Measurements on InN (P63mc) find a volume of 15.39 Å³/atom (diffraction). wurtzite indium nitride was studied in r2SCAN, where its mean atomic volume equals 15.6 Å^3/atom.